Calculated properties

CdI2-type stannic selenide, atomically thin sheet, 2 layers
functional: DFT (LDA)
electron band mass: 0.30 mₑ

OsFeNi₂B₄ [Pm]
functional: PET-OMat-S (machine-learned potential)
Hill shear modulus: 110.2 GPa
Young's modulus (Voigt–Reuss–Hill average): 291.3 GPa
highest phonon frequency at q = 0 for the cell used in the calculation: 709.1 cm⁻¹

antifluorite dipotassium monosulfide, (111)-oriented surface, 12.5 Å film
functional: DFT (LDA)
ionization potential (IP): 3.5 eV

B20 nickel monosilicide, (001)-oriented surface, 8.9 Å film
functional: DFT-PBEsol
D(E) averaged from about 0.2 eV below to about 0.2 eV above EF: 0.331 states/eV per atom

YAlO3 [R32]
functional: MACE-MPA-0 (machine-learned potential)
average volume per atom: 12 Å3/atom
lab value: YAlO3 (P63/mmc): volume 12.34 Å³/atom (diffraction)

AlInGa₄As₆ [Cm], (010)-oriented surface, 18.2 Å film
functional: DFT-PBEsol
CBM depth below vacuum: 4.2 eV

CoCu [C2/m]
functional: MACE-MPA-0 (machine-learned potential)
incompressibility: 161 GPa

rhombohedral germanium(II) telluride, (112̄0)-oriented surface, 8.5 Å film
functional: DFT-PBEsol
remark: doubtful: it includes the strain energy of another functional's geometry
surface energy: 0.4 J m⁻²

Mo3S4Se2, I substituting for S (site 3 of 4) in a sheet, 1 in 12
functional: r2SCAN+D3(BJ)
calculated largest gap near EF: 1.019 eV
calculated highest occupied to lowest unoccupied eigenvalue gap: 0.328 eV

Pt₂Ni₃Cu, (001) slab, about 12 Å thick ({101} on the underlying tetragonal axes), with Ir for the outermost Ni
functional: DFT-PBEsol
calculated band gap Eg: 0.0 eV

WO3 [P4/nmm]
functional: DFT-PBEsol
calculated largest gap near EF: 0.535 eV
calculated highest occupied to lowest unoccupied eigenvalue gap: 0.535 eV
lab value: WO3 (P21/c): band gap 2.68 eV (bulk)

AuCuSn₂ [P312], (112̄0)-oriented surface, 11.0 Å film
functional: DFT-PBEsol
work function: 4.4 eV